Computed values

r2SCAN run on GaNaSbH (P6_3mc) finished: strong-absorption onset (α = 10 μm⁻¹) = 2.419 eV, power reflection coefficient at 589 nm = 30.58 %, real refractive index (589 nm) = 3.416, optical constant k at λ = 589 nm = 0.427, real refractive index (193 nm) = 1.291, optical constant k at λ = 193 nm = 2.361
HSE06 run on TiMgCl6 (R-3) finished: strong-absorption onset (α = 10 μm⁻¹) = 3.410 eV, power reflection coefficient at 589 nm = 13.35 %, real refractive index (589 nm) = 2.151, optical constant k at λ = 589 nm = 0.000, real refractive index (193 nm) = 1.395, optical constant k at λ = 193 nm = 0.554
LAK run on HgMg5S4Se2 (P3m1), under biaxial strain of -3% in the (11-20) plane finished: strong-absorption onset (α = 10 μm⁻¹) = 3.896 eV, power reflection coefficient at 589 nm = 15.96 %, real refractive index (589 nm) = 2.309, optical constant k at λ = 589 nm = 0.200, real refractive index (193 nm) = 2.985, optical constant k at λ = 193 nm = 1.159
revM11 run on ordered Mg0.5Cd0.5Te (Amm2), +3% [010] uniaxial strain, lateral dimensions fixed finished: strong-absorption onset (α = 10 μm⁻¹) = 6.396 eV, power reflection coefficient at 589 nm = 10.67 %, real refractive index (589 nm) = 1.970, optical constant k at λ = 589 nm = 0.000, real refractive index (193 nm) = 2.636, optical constant k at λ = 193 nm = 0.165
Hartree-Fock run on CdBa3O4 (Amm2), at the lattice parameters of Ba3PbO4 finished: strong-absorption onset (α = 10 μm⁻¹) = 9.809 eV, power reflection coefficient at 589 nm = 5.757 %, real refractive index (589 nm) = 1.631, optical constant k at λ = 589 nm = 0.000, real refractive index (193 nm) = 1.720, optical constant k at λ = 193 nm = 0.000
r2SCAN run on BaSc4O7 (Pmmn) finished: strong-absorption onset (α = 10 μm⁻¹) = 5.245 eV, power reflection coefficient at 589 nm = 10.97 %, real refractive index (589 nm) = 1.990, optical constant k at λ = 589 nm = 0.000, real refractive index (193 nm) = 2.615, optical constant k at λ = 193 nm = 0.932
r2SCAN run on Mg3Al2P4 (C2/c) finished: strong-absorption onset (α = 10 μm⁻¹) = 3.165 eV, power reflection coefficient at 589 nm = 27.73 %, real refractive index (589 nm) = 3.224, optical constant k at λ = 589 nm = 0.001, real refractive index (193 nm) = 1.627, optical constant k at λ = 193 nm = 2.829
r2SCAN+rVV10 run on Mg2Ge5ZnO8 (P4mm), at a pressure of 1 GPa finished: strong-absorption onset (α = 10 μm⁻¹) = 3.003 eV, power reflection coefficient at 589 nm = 21.30 %, real refractive index (589 nm) = 2.707, optical constant k at λ = 589 nm = 0.133, real refractive index (193 nm) = 1.691, optical constant k at λ = 193 nm = 1.251
MGGAC run on magnesium dicarbide (P4_2/mnm), under biaxial strain of +0.8% in the (001) plane finished: strong-absorption onset (α = 10 μm⁻¹) = 5.300 eV, power reflection coefficient at 589 nm = 11.95 %, real refractive index (589 nm) = 2.057, optical constant k at λ = 589 nm = 0.000, real refractive index (193 nm) = 2.685, optical constant k at λ = 193 nm = 0.858
RS-DDH run on WInN3 (Pmc2_1), at the lattice parameters of YWN3 finished: strong-absorption onset (α = 10 μm⁻¹) = 2.223 eV, power reflection coefficient at 589 nm = 37.39 %, real refractive index (589 nm) = 4.112, optical constant k at λ = 589 nm = 0.371, real refractive index (193 nm) = 2.266, optical constant k at λ = 193 nm = 1.831
HSE06 run on SrKAs (P4/nmm), at the lattice parameters of KSrSb finished: strong-absorption onset (α = 10 μm⁻¹) = 2.267 eV, power reflection coefficient at 589 nm = 23.65 %, real refractive index (589 nm) = 2.855, optical constant k at λ = 589 nm = 0.310, real refractive index (193 nm) = 0.723, optical constant k at λ = 193 nm = 0.978
PBEsol run on Na2AlH5 (P4/mmm), +3.6% biaxial strain in the (110) plane, other dimensions held finished: strong-absorption onset (α = 10 μm⁻¹) = 4.383 eV, power reflection coefficient at 589 nm = 9.756 %, real refractive index (589 nm) = 1.908, optical constant k at λ = 589 nm = 0.001, real refractive index (193 nm) = 2.050, optical constant k at λ = 193 nm = 1.771
r2SCAN run on Sn2Os3Nb2 (R3m), uniaxial strain ε = -2% along [0001] finished: strong-absorption onset (α = 10 μm⁻¹) = 1.391 eV, power reflection coefficient at 589 nm = 55.24 %, real refractive index (589 nm) = 5.773, optical constant k at λ = 589 nm = 2.392, real refractive index (193 nm) = 1.553, optical constant k at λ = 193 nm = 2.575
GW (G₀W₀@r2SCAN) run on ordered Mg0.5Zn0.5GaAlO4 (Imm2), -1.5% biaxial (001) strain at constant perpendicular cell length finished: strong-absorption onset (α = 10 μm⁻¹) = 7.183 eV, power reflection coefficient at 589 nm = 6.856 %, real refractive index (589 nm) = 1.709, optical constant k at λ = 589 nm = 0.000, real refractive index (193 nm) = 1.957, optical constant k at λ = 193 nm = 0.015
rev-vdW-DF2 run on C2H3CuClN (P2_1/m), at the lattice parameters of C2H3AuClN finished: strong-absorption onset (α = 10 μm⁻¹) = 3.365 eV, power reflection coefficient at 589 nm = 10.63 %, real refractive index (589 nm) = 1.968, optical constant k at λ = 589 nm = 0.000, real refractive index (193 nm) = 2.090, optical constant k at λ = 193 nm = 0.449
r2SCAN run on ordered Ba0.5Sr0.5TlI3 (R3), uniaxial strain ε = +1.5% along [0001] finished: strong-absorption onset (α = 10 μm⁻¹) = 4.171 eV, power reflection coefficient at 589 nm = 12.06 %, real refractive index (589 nm) = 2.064, optical constant k at λ = 589 nm = 0.000, real refractive index (193 nm) = 1.504, optical constant k at λ = 193 nm = 1.381
PBEsol run on ordered Cd0.25Mg0.75S (Pmm2) finished: strong-absorption onset (α = 10 μm⁻¹) = 3.616 eV, power reflection coefficient at 589 nm = 16.74 %, real refractive index (589 nm) = 2.385, optical constant k at λ = 589 nm = 0.000, real refractive index (193 nm) = 2.045, optical constant k at λ = 193 nm = 1.570
mBJ run on carbon monoxide (Pnma), at a pressure of 0.5 GPa finished: strong-absorption onset (α = 10 μm⁻¹) = 8.170 eV, power reflection coefficient at 589 nm = 2.121 %, real refractive index (589 nm) = 1.341, optical constant k at λ = 589 nm = 0.000, real refractive index (193 nm) = 1.457, optical constant k at λ = 193 nm = 0.000 [measured: CO (P213): refractive index 1.3 (film, at 632.8 nm, 20 K, laser interferometry)]
r2SCAN run on orthorhombic zinc silicon nitride (Pna2_1), +5.4% shear deformation between [100] and [010] finished: strong-absorption onset (α = 10 μm⁻¹) = 5.299 eV, power reflection coefficient at 589 nm = 14.28 %, real refractive index (589 nm) = 2.215, optical constant k at λ = 589 nm = 0.000, real refractive index (193 nm) = 2.866, optical constant k at λ = 193 nm = 0.875 [measured: ZnSiN2 (Pna21): refractive index 2.18 (film, at 676.4 nm, in the basal plane, TM guided mode, assumed to be n_y)]
HSEsol run on LiCa2AgCl6 (R3) finished: strong-absorption onset (α = 10 μm⁻¹) = 6.449 eV, power reflection coefficient at 589 nm = 7.345 %, real refractive index (589 nm) = 1.744, optical constant k at λ = 589 nm = 0.000, real refractive index (193 nm) = 2.307, optical constant k at λ = 193 nm = 0.119
r2SCAN run on pyrochlore bismuth pyrostannate, uniaxial strain ε = +1% along [110] finished: strong-absorption onset (α = 10 μm⁻¹) = 3.978 eV, power reflection coefficient at 589 nm = 17.27 %, real refractive index (589 nm) = 2.422, optical constant k at λ = 589 nm = 0.000, real refractive index (193 nm) = 2.058, optical constant k at λ = 193 nm = 1.979
HSE06 run on cubic perovskite potassium cadmium trifluoride, at the lattice parameters of RbCdF3 finished: strong-absorption onset (α = 10 μm⁻¹) = 6.984 eV, power reflection coefficient at 589 nm = 2.824 %, real refractive index (589 nm) = 1.404, optical constant k at λ = 589 nm = 0.000, real refractive index (193 nm) = 1.572, optical constant k at λ = 193 nm = 0.000 [measured: unstrained KCdF3 (Pnma): refractive index 1.46 (at 589 nm)]
PBEsol run on TiCdSi2O7 (C2), at the lattice parameters of CdZrSi2O7 finished: strong-absorption onset (α = 10 μm⁻¹) = 2.969 eV, power reflection coefficient at 589 nm = 14.47 %, real refractive index (589 nm) = 2.228, optical constant k at λ = 589 nm = 0.000, real refractive index (193 nm) = 1.748, optical constant k at λ = 193 nm = 0.700
HSE06 run on ordered Cd0.25Zn0.75O (R-3m), under biaxial strain of +2% in the (0001) plane finished: strong-absorption onset (α = 10 μm⁻¹) = 3.585 eV, power reflection coefficient at 589 nm = 14.04 %, real refractive index (589 nm) = 2.199, optical constant k at λ = 589 nm = 0.001, real refractive index (193 nm) = 2.244, optical constant k at λ = 193 nm = 0.682
PBEsol run on InGa4AlN6 (P3), -0.5% uniaxial strain along [0001] finished: strong-absorption onset (α = 10 μm⁻¹) = 3.418 eV, power reflection coefficient at 589 nm = 20.86 %, real refractive index (589 nm) = 2.641, optical constant k at λ = 589 nm = 0.303, real refractive index (193 nm) = 2.592, optical constant k at λ = 193 nm = 1.422
MVS run on Sr2TeI2 (P-3m1) finished: strong-absorption onset (α = 10 μm⁻¹) = 4.032 eV, power reflection coefficient at 589 nm = 11.96 %, real refractive index (589 nm) = 2.058, optical constant k at λ = 589 nm = 0.000, real refractive index (193 nm) = 2.550, optical constant k at λ = 193 nm = 1.232
WC run on K5H4F (R-3m) finished: strong-absorption onset (α = 10 μm⁻¹) = 3.596 eV, power reflection coefficient at 589 nm = 7.209 %, real refractive index (589 nm) = 1.734, optical constant k at λ = 589 nm = 0.000, real refractive index (193 nm) = 1.195, optical constant k at λ = 193 nm = 0.583
HSE06 run on LiNa2AsSe4 (I-4) finished: strong-absorption onset (α = 10 μm⁻¹) = 3.222 eV, power reflection coefficient at 589 nm = 17.00 %, real refractive index (589 nm) = 2.403, optical constant k at λ = 589 nm = 0.005, real refractive index (193 nm) = 2.293, optical constant k at λ = 193 nm = 1.486
rev-vdW-DF2 run on HfSn4S4Se6 (P3m1), +1% biaxial strain in the (0001) plane finished: strong-absorption onset (α = 10 μm⁻¹) = 1.579 eV, power reflection coefficient at 589 nm = 37.74 %, real refractive index (589 nm) = 3.825, optical constant k at λ = 589 nm = 1.138, real refractive index (193 nm) = 1.392, optical constant k at λ = 193 nm = 2.394
HSE06 run on akimotoite (MgSiO3) (R-3) finished: strong-absorption onset (α = 10 μm⁻¹) = 8.835 eV, power reflection coefficient at 589 nm = 6.132 %, real refractive index (589 nm) = 1.658, optical constant k at λ = 589 nm = 0.000, real refractive index (193 nm) = 1.773, optical constant k at λ = 193 nm = 0.000 [measured: MgSiO3 (phase not stated): refractive index 1.65 (at 589 nm)]
PBEsol run on PdGeS (Pca2_1), +1.5% biaxial (010) strain at constant perpendicular cell length finished: strong-absorption onset (α = 10 μm⁻¹) = 0.838 eV, power reflection coefficient at 589 nm = 55.89 %, real refractive index (589 nm) = 4.553, optical constant k at λ = 589 nm = 3.234, real refractive index (193 nm) = 1.444, optical constant k at λ = 193 nm = 1.680
GW (G₀W₀@HSE06) run on BaPbAl4Se4Te4 (C222), on the lattice of BaCaAl4Se4Te4 finished: strong-absorption onset (α = 10 μm⁻¹) = 3.403 eV, power reflection coefficient at 589 nm = 21.73 %, real refractive index (589 nm) = 2.747, optical constant k at λ = 589 nm = 0.000, real refractive index (193 nm) = 2.176, optical constant k at λ = 193 nm = 2.069